DFT results

Formula	Symmetry	Case	Functional	Remark	Result	lab value
Zn2Ga	P-6m2, No. 187	-	r²SCAN	-	mean atomic volume 15.5 Å³ per atom	-
LiAsTe2	R-3m	-	an optimally tuned hybrid with spin-orbit coupling	-	computed bandgap energy 1.03 eV	-
RbAuH2	R-3m, No. 166	-	r²SCAN	-	mean atomic volume 24.9 Å³ per atom	-
CaVO3(OH)	Cm, No. 8	-	r²SCAN	-	ρ 3.28 g/cm3; decomposition energy ΔE_d (compound minus competing phases) 60 meV per atom; crystal binding energy relative to isolated atoms 5.46 eV per atom	-
NaV2S4	C2/m, No. 12	-	GGA-PBEsol	the magnetic order is undecided	total magnetic moment per atom 0.00 μB/atom	-
LaRhSe	F-43m, No. 216	-	r²SCAN+rVV10	-	E_f -1.27 eV per atom	-
CsWO3F	P1, No. 1	-	HSE	-	computed bandgap energy 3.19 eV	-
SbTeI	C2/m	-	r²SCAN+rVV10 with independent particles and r²SCAN+rVV10's gap	-	independent-particle electronic dielectric constant 12.76; spread in the absorption edge across light polarizations 0.20 eV	-
Hf3ZrSn2C2	P3m1, No. 156	-	r²SCAN	-	total magnetic moment per atom 0.00 μB/atom	-
RbMgBr3	P4/mbm	-	time-dependent LDA	-	energy of the dominant peak in the electron energy-loss spectrum from time-dependent DFT 20.0 eV	-
AcAgSn	P6_3/mmc, No. 194	-	r²SCAN	-	ρ 8.50 g/cm3; decomposition energy ΔE_d (compound minus competing phases) -77 meV per atom; crystal binding energy relative to isolated atoms 3.92 eV per atom; Fermi-level density of states 0.12 per eV per atom	-
CaMg2Bi2	P6_3/mmc, No. 194	-	r²SCAN+rVV10	-	E_f -0.64 eV per atom	-
Ba(N3)2	C2/m, No. 12	-	HSE	-	electronic dielectric constant 2.62; minimum optical phonon frequency at q = 0 67 cm-1; highest Γ-point phonon frequency including LO–TO splitting 2320 cm-1	-
Sr3Au2Te2	R-3m, No. 166	-	r²SCAN	-	spin polarization P of the electric current (P < 0 for minority spin) 0.0 %; minimum plasma frequency over all directions 0.91 eV; ω_p (maximum over directions) 3.01 eV; ρλ figure of merit 52.4 10⁻¹⁶ Ω m²; resistivity–mean free path product along the most favorable axis 37.1 10⁻¹⁶ Ω m²; ρ_0λ along the worst transport axis 302.1 10⁻¹⁶ Ω m²	-
Th2ZrH6	P-62m, No. 189	-	r²SCAN	-	mean atomic volume 11.2 Å³ per atom	-
ScCu2Al	Fm-3m, No. 225	-	r²SCAN	-	ω_max(Γ) without LO-TO splitting 292 cm-1; lowest optical phonon frequency 120 cm-1; root-mean-square vibrational frequency 196 cm-1	-
GaSeI	P3m1, No. 156	-	r²SCAN+D4	-	smallest energy separation to the next band among states near the valence band maximum 0.00 eV; smallest principal effective mass of holes 1.01 m₀; m_h* along the heaviest direction 15.36 m₀; VB1–VB2 splitting at the VBM 0.00 eV; average in-plane m_e* 0.15 m₀	-
La3Tl4Ge	I4/mcm, No. 140	-	PBEsol, quasi-harmonic to first order	-	α_L (directional mean, 300 K, PBEsol) 15.4 ×10⁻⁶ K⁻¹; average α_L (PBEsol, 300–1000 K) 15.8 ×10⁻⁶ K⁻¹; GGA-PBEsol mean Grüneisen coefficient at 300 K 1.81; thermal pressure coefficient αK_T at 300 K (PBEsol) 2.67 MPa/K	-
LiAgY2S4	R-3m, No. 166	-	r²SCAN	-	mean atomic volume 21.0 Å³ per atom	-
ScRhH	Pmma, No. 51	-	phonons alone in r²SCAN, at 300 K	-	r2SCAN electron mean free path at 300 K 11.0 nm	-
AlB2-type ScB2	-	-	time-dependent LDA	-	energy of the dominant peak in the electron energy-loss spectrum from time-dependent DFT 20.6 eV	-
AuTeI	P2_1/c, No. 14	-	r²SCAN+rVV10	-	mean atomic volume 33.9 Å³ per atom	volume 32.36 Å³/atom (diffraction)
KCo2O4H	P-3m1, No. 164	-	HSE	-	computed lowest direct bandgap 4.19 eV	-
K2Be2O3	I2_13, No. 199	gap: G0W0	the Bethe-Salpeter equation (on r²SCAN's bands, from G0W0's gap)	-	computed first bright exciton energy (based on the G0W0 gap) 5.16 eV	-